Simulation summary

With rev-vdW-DF2, we obtain for Pb7GeO8 in Cm a lattice parameter along the a axis of 5.095 Å, a b of 4.932 Å, a cell length c of 23.65 Å, a density of 9.228 g/cm3, an avg. NN distance r_NN of 2.189 Å and a conventional unit-cell parameter β of 90.53 deg. Calculations on Ge7Si in Amm2, no. 38 (shear strain of +6.75% between the [001] and [100] directions) with r²SCAN yield an E_strain of 21.51 meV atom⁻¹ and a stress in shear of 4.434 GPa. Calculations on CS2 (carbon bisulfide) in Ima2, no. 46 with GGA-PBEsol yield an average volume per atom of 19 Å^3/atom. With rev-vdW-DF2, we obtain for SSeTe6Ti2W2 in Pm, no. 6 a shortest center-to-vertex distance in the Te coordination polyhedron of 2.732 Å and a first-shell Te bond distance (max.) of 2.810 Å. With optB88-vdW, we obtain for Bi2SSeTe in R3m an electron effective mass m* of 0.12 m_0. When InP (F-43m) is measured, the volume is 25.41 Å³/atom (diffraction). Calculations on zinc-blende indium monophosphide in F-43m, no. 216 with PBE+D3 yield an average volume per atom of 26 Å^3/atom. With PET-MAD-S 1.6 (machine-learned potential), we obtain for Al4NaSc in Pm, no. 6 an average volume per atom of 19 Å^3/atom. Calculations on O6Sc2SnSr in R32, no. 155 with HSE yield a calculated minimum direct energy gap of 2.895 eV. With HSE, we obtain for hexagonal barium dichloride a calculated band-gap energy of 5.8 eV. With GGA-PBE, we obtain for MoPt2 in Immm (+4.5% shear strain between [001] and [010]) a calculated band-gap energy of 0.0 eV. With SevenNet-l3i5 (machine-learned potential), we obtain for AsCo2Cu2Sb in P4mm, no. 99 (under uniaxial strain of +1.5% in the [110] direction) an E_strain of 0.671 meV atom⁻¹ and a uniaxial normal stress (compression negative) of 0.978 GPa. With GGA-PBEsol, we obtain for CoFeO2 in P2/m, no. 10 (-2.25% (100) biaxial strain, out-of-plane dimension fixed) an avg. NN distance r_NN of 2.044 Å, a shortest center-to-vertex distance in the Co coordination polyhedron of 2.044 Å and a first-shell Co bond distance (max.) of 2.071 Å.